Simulation summary

formula & symmetry & system & experiment & functional & remark & result \\
\hline
K2Fe2V4O13 & C2/m & - & - & PBE+U & - & total magnetic moment per atom 0.00 μ_B/atom \\
cubic CdRbF₃ & - & - & - & PBE & doubtful & hole conductivity effective mass (directional harmonic mean) 0.990 m0 \\
ZrN & P63/mmc & +1.5% biaxial strain in the (0001) plane & unstrained ZrN (cubic, Fm-3m): density = 7.09 g/cm³ (298 K) & PBEsol & - & length of lattice vector a 3.213 Å; unit cell dimension c 5.406 Å; crystal density 7.234 g cm⁻³; average nearest-neighbor distance 2.295 Å; minimum first-shell coordination distance d_min of Zr 2.295 Å; distance from Zr to its farthest first-shell neighbor 2.295 Å \\
ZnPb3O4 & P4mm & +1% uniaxial strain along [100], other dimensions held & - & revPBE+D3(BJ) & - & average electron effective mass 0.38 m0 \\
Y4Se3 & R-3m & - & - & PBE & - & average DOS within approximately ±0.2 eV of the Fermi level 0.554 states/eV per atom \\
LiO₄Br & - & sheet & - & revPBE & - & E_vac − E_CBM 4.20 eV \\
HfTiSiGe & Pm & - & - & PBEsol & - & average distance from the Hf site to its 7 nearest neighbors 2.720 Å \\
Mo₃W₂HfN₆ & P-3m1, trigonal & - & - & PET-OMAD-S (machine-learned potential) & - & C44 258.5 GPa; Poisson's ratio (Voigt–Reuss–Hill average) 0.253; isotropic aggregate VP 6.913 km s⁻¹; shear sound speed (polycrystalline) 3.977 km s⁻¹; ΘD (elastic) 607.7 K \\
Na₄RbK₃Se₄ & P-43m, cubic & same cell size and shape as K₃RbNa₄Te₄ & - & PBEsol & - & average nearest-neighbor distance 3.343 Å; average distance from the Se site to its 8 nearest neighbors 3.360 Å \\
beta-tridymite SiO₂ & - & under biaxial strain of -0.8% in the (10-10) plane & unstrained SiO2 (P63/mmc): volume = 15.23 Å³/atom (diffraction) & non-SCC DFTB (tight binding) & - & V/N 16.1 A^3/atom \\
W₄TaHf & F-43m, cubic & same cell size and shape as HfZrW₄ & - & PBE & - & average nearest-neighbor distance 2.855 Å; average distance from the Ta site to its 16 nearest neighbors 3.201 Å \\
γ-TaNO & - & under biaxial strain of +1.6% in the (001) plane & unstrained TaNO (C2/m): volume = 13.51 Å³/atom (diffraction) & PET-OMAD-S (machine-learned potential) & - & V/N 13.7 A^3/atom \\
MnCoFe₂ & P4/mmm, tetragonal & - & - & PET-OMat-S (machine-learned potential) & - & C44 118.0 GPa \\
hexagonal ZnS & - & initial structure: wurtzite & volume = 19.81 Å³/atom (diffraction) & PBE+D3 & - & V/N 19.9 A^3/atom \\
SnGe2S3 & P4/mmm & on the lattice of SnGe2Se3 & - & r2SCAN+rVV10 & - & computed bandgap energy 0.00 eV \\
AlB2-type CrB₂ & - & 16 GPa & CrB2 (P6/mmm) at ambient pressure: density = 5.2 g/cm³ (ceramic, bulk density); CrB2 (hexagonal, P6/mmm) at ambient pressure: a = 2.969 Å & PBE & - & length of lattice vector a 2.915 Å; unit cell dimension c 2.940 Å; crystal density 5.648 g cm⁻³; average nearest-neighbor distance 1.867 Å; minimum first-shell coordination distance d_min of Cr 2.235 Å; distance from Cr to its farthest first-shell neighbor 2.235 Å \\